DFT results

* Rb2LiAgThO4 (Cm): DFT (r2SCAN) average volume per atom 18 Å³ per atom
* MgZn2S3 (P3m1), at 2 GPa: DFT (PBEsol) average volume per atom 20 Å³ per atom
* orthorhombic ordered Ta$_{0.5}$Nb$_{1.5}$Ni (Amm2, No. 38): hybrid DFT (HSE06) average volume per atom 15 Å³ per atom
* orthorhombic Al$_2$Ga$_2$PAs$_3$ (Pmm2, No. 25): hybrid DFT (HSE06) average volume per atom 22 Å³ per atom
* ScAlF6 (Fm-3m): DFT (r2SCAN) average volume per atom 14 Å³ per atom
* monoclinic Cs$_2$SrPb$_2$Se$_4$ (C2/m, No. 12), (001) plane strained biaxially by -0.5%: r2SCAN+rVV10 average volume per atom 36 Å³ per atom
* MgLaRu2Ge2 (P4mm): DFT (PBEsol) average volume per atom 19 Å³ per atom
* tetragonal YFe$_2$Ga$_2$C (P4/mmm, No. 123), (001) plane strained biaxially by -1.5%: DFT (LDA) average volume per atom 13 Å³ per atom
* monoclinic CdHg$_3$Se$_2$STe (Cm, No. 8): rev-vdW-DF2 average volume per atom 31 Å³ per atom
* Y3ZnAlIn (I4/mmm): SG4 average volume per atom 23 Å³ per atom
* trigonal Nb$_2$Ru (P$\bar{3}$m1, No. 164): SCAN+rVV10 average volume per atom 16 Å³ per atom
* monoclinic TlLiCd$_3$O$_4$ (Cm, No. 8): DFT (r2SCAN) average volume per atom 15 Å³ per atom
* monoclinic WAs$_2$ (tungsten diarsenide) (C2/m, No. 12), (010) plane strained biaxially by +2.4%: DFT (PBEsol) average volume per atom 17 Å³ per atom
* orthorhombic HfTiPd$_2$W$_2$ (Imm2, No. 44), uniaxial [010] strain of +2.25%: PET-OMat-S (machine-learned potential) average volume per atom 17 Å³ per atom
* trigonal CdZn$_2$O$_3$ (P31m, No. 157): r2SCAN+D4 average volume per atom 13 Å³ per atom
* kesterite CuAgZnSnS$_4$: DFT (LDA) average volume per atom 20 Å³ per atom
* rhombohedral TiInSeS (R3m, No. 160): DFT (PBEsol) average volume per atom 21 Å³ per atom
* wurtzite indium(III) arsenide: BEEF-vdW average volume per atom 30 Å³ per atom; vs measured: InAs (F-43m): volume = 27.79 Å³/atom (diffraction)
* monoclinic Sn$_2$Zn$_2$Se$_3$Te (Cm, No. 8): DFT (PBEsol) average volume per atom 27 Å³ per atom
* tetragonal HgZn$_4$Te$_4$S (I$\bar{4}$, No. 82): PET-OMAD-S (machine-learned potential) average volume per atom 27 Å³ per atom
* orthorhombic Zr$_2$Ta$_2$SiGe (Imma, No. 74), (001) plane strained biaxially by +1%: DFT (PBEsol) average volume per atom 18 Å³ per atom
* tetragonal Ag$_2$CdSiSe$_4$ (I$\bar{4}$2m, No. 121): PET-OMAD-S (machine-learned potential) average volume per atom 25 Å³ per atom
* tetragonal Sc$_4$Nb$_4$Sn$_3$Ge (I4mm, No. 107): PET-OMAD-S (machine-learned potential) average volume per atom 20 Å³ per atom
* BaCuSn3 (I4mm): DFT (r2SCAN) average volume per atom 27 Å³ per atom